Crystal, Space group, Case, Method, Remark, Result, lab value
orthorhombic nickel monosilicide, Pnma, "(1 1 0) slab, 5.6 Å thick film", r2SCAN+rVV10, -, surface formation energy 2.3 J m-2, -
lithium oxide, Fm-3m, "(1 1 1) slab, 15.9 Å thick film", HSE06@PBE, -, EA 0.9 eV, -
CaNiPI, R3m, "2D sheet, number of layers: 2", DFT (LDA), doubtful, E_vac − EF 5.6 eV, -
InGaSeTe, R3m, "As substituting for Se, under -2.4% of biaxial strain in the (0001) plane (on the ordered crystal's own axes), 1 in 7", MACE-MPA-0+D3(BJ) (machine-learned potential), -, ΔE_sub 1.2 eV, -
Al5GaN6, P31m, "(10-10) slab, 14.1 Å thick film", DFT (LDA), -, ionization potential (IP) 6.1 eV, -
PbAl2S4, Cccm, "neutral F interstitial defect (F_i), 28-atom supercell, elemental reference states", SevenNet-l3i5 (machine-learned potential), -, ΔEf -2.3 eV, -
AlHfZrNbO8, I-4, -, DFT-PBE, doubtful: it includes the strain energy of another functional's geometry, energy relative to the composition-weighted average of AlZr2NbO8 and AlHf2NbO8 in their I-4 forms 1.612 meV/atom, -
ordered PbTe0.5S0.25Se0.25, Pmmm, -, DFT (r2SCAN), doubtful, hole effective mass (harmonic mean over directions) 0.107 m0, -
zinc oxide, P4_2/mnm, "(1 1 0) slab, 9.8 Å thick film", r2SCAN+D3(BJ), -, surface formation energy 1.3 J m-2, -
Hg, P6/mmm, -, PET-OMat-S (machine-learned potential), -, volume per atom 32 A^3/atom, Hg (P21/c): volume 45.13 Å³/atom (diffraction)
Ruddlesden–Popper Ba3Zr2O7, -, "neutral vacancy on the O sublattice (V_O) (site 2 of 3), 24-atom supercell, elemental reference states", DFT (LDA), -, ΔEf 7.1 eV, -
ordered Mg0.5Zn0.5Se, -, "(11-20) slab, approx. thickness 10 Å, O instead of the outermost Se", DFT-PBEsol, -, ionization potential (IP) 5.4 eV, -
ZnBi, Pbca, "(0 1 0) slab, 7.9 Å thick film", PET-OMAD-S (machine-learned potential), -, surface formation energy 0.1 J m-2, -
InAlGaAs3, C222_1, "(1 1 0) slab, 16.5 Å thick film", DFT (r2SCAN), doubtful: it includes the strain energy of another functional's geometry, surface formation energy 1.3 J m-2, -
ordered NiZnSb0.5As0.5, P4mm, "Si at the As position (Si_As), substituted fraction x = 1/4", DFT-PBEsol, -, D(E) averaged from about 0.4 eV below to about 0.4 eV above EF 0.402 states/eV per atom, -
GaAlNAs, Pmm2, "Si substituting for Ga, 25% Si", AM05, -, D(E) averaged from about 0.4 eV below to about 0.4 eV above EF 0.146 states/eV per atom, -